DFT results

- MgPb3S4 (C2/m), +2% biaxial strain in the (001) plane: DFT-PBEsol calculated band gap 0.76 eV
- CoPdRhV (Pmmm, orthorhombic): DFT (LDA) energy of formation -0.23 eV per atom
- CBrN (Pmmn): r2SCAN+D3(BJ) (remark: doubtful) hole mass (harmonic mean over directions) 1.928 m_e
- As3Ir4MnNd2 (P-4m2, tetragonal): hybrid DFT (HSE06) density of states within about 0.2 eV of the Fermi level 0.300 states/eV per atom, spin polarisation near the Fermi level -6.66 %, largest spin moment on one atom 3.833 μB
- CrMoPt2Ti4 (P4/mmm, tetragonal), in the Ti4CrMoCo2 lattice: AM05 density of states within about 0.2 eV of the Fermi level 0.666 states/eV per atom
- trirutile Bi2MgO6, +1.5% uniaxial deformation along [110]: B3PW91 calculated band gap 1.29 eV [experimental value: Bi2MgO6 (P42/mnm): optical gap = 1.8 eV (at an unstated temperature, on a degenerate n-type polycrystal)]
- Fe12GaGe3 (Imm2), no spin: SOGGA (remark: doubtful: it includes the strain energy of another functional's geometry) energy relative to the ferromagnetic start 240.2 meV per Fe atom
- IrSc3Zn2 (P4/mmm, tetragonal): DFT (r2SCAN) volume 17.9 Å³ per atom
- nickel oxide (Cmce, orthorhombic), in the CuO lattice: SCAN net moment 1.00 μB per atom
- CaGaPt2Si (P4/nmm, tetragonal): MACE-MPA-0 (machine-learned potential) energy of formation -0.95 eV per atom
- FeMoO6Pb2 (P4/mmm, tetragonal): rev-vdW-DF2 density of states within about 0.2 eV of the Fermi level 0.316 states/eV per atom, spin polarisation near the Fermi level -56.77 %, largest spin moment on one atom 3.424 μB
- Sr4Bi2Se (I4/mmm): MACE-MPA-0 (machine-learned potential) energy of formation -1.11 eV per atom
- Cl5NiTl2 (I4mm, tetragonal): DFT (LDA) (remark: doubtful: the gap is so narrow that the bands may be crossed or inverted) calculated band gap 0.14 eV
- Co2O4PtSi (Fmm2, orthorhombic): DFT (r2SCAN) energy of formation -1.38 eV per atom
- CaI4K2 (I4/mmm, tetragonal): DFT-PBEsol (remark: without LO-TO splitting) top optical phonon 201 cm⁻¹
- CaH2O2 (P-3m1): r2SCAN+rVV10 volume 10.5 Å³ per atom [experimental value: volume = 11.04 Å³/atom (diffraction)]
- C14H24Sn2 (C2/m, monoclinic): optB88-vdW calculated band gap 4.68 eV
- CrHfN2W2 (P4mm, tetragonal): optB88-vdW (remark: doubtful: it includes the strain energy of another functional's geometry) energy of formation -0.87 eV per atom
- AuTi2Zr2 (Cmmm, orthorhombic): r2SCAN+SOC (remark: doubtful: it includes the strain energy of another functional's geometry) energy of formation -0.19 eV per atom
- CoMgMn2 (F-43m, cubic): DFT-PBEsol (remark: doubtful) density of states within about 0.2 eV of the Fermi level 1.049 states/eV per atom, mean Fermi velocity 1.495 10⁵ m/s, spin polarisation near the Fermi level 86.53 %, largest spin moment on one atom 2.759 μB
- SeTeZn2 (R3m, rhombohedral), 25% unlike-species pairs, R3m ordering: Stillinger-Weber (force field) volume 25.6 Å³ per atom
- HfMg2O6Sb (R3, rhombohedral): SevenNet-0 (machine-learned potential) (remark: without LO-TO splitting) top optical phonon 639 cm⁻¹
- Mn2Fe3Pt3 (R3m): DFT (r2SCAN) energy of formation -0.19 eV per atom
- Cs3MnO4 (I-42m): hybrid DFT (HSE06) (remark: doubtful: two programs disagree under PBEsol) mean electron mass 1.87 electron masses
- Ag2AlH6Na (Fm-3m, cubic): PET-MAD-S 1.6 (machine-learned potential) volume 10.6 Å³ per atom
- BaLi4As2 (R-3m), on the lattice of BaLi4Sb2: r2SCAN+rVV10 mean electron mass 0.45 electron masses
- Rb2CaCl2I2 (I4/mmm): DFT-PBEsol lowest optical phonon at the zone centre (negative if imaginary) 30.46 cm⁻¹
- ScHf2NbC4 (P2/m): PET-OMAD-S (machine-learned potential) lowest optical phonon at the zone centre (negative if imaginary) 134.9 cm⁻¹
- Y4AuAsSe2 (P-1): DFT-PBEsol volume 23.7 Å³ per atom
- GeIr2Ti (Fm-3m, cubic): DFT (LDA) density of states within about 0.2 eV of the Fermi level 1.679 states/eV per atom, mean Fermi velocity 2.083 10⁵ m/s
- Au2CuSc3 (P-3m1, trigonal): DFT (r2SCAN) energy of formation -0.69 eV per atom
- BaO8Sr5Zr (Immm, orthorhombic): r2SCAN0 calculated band gap 5.79 eV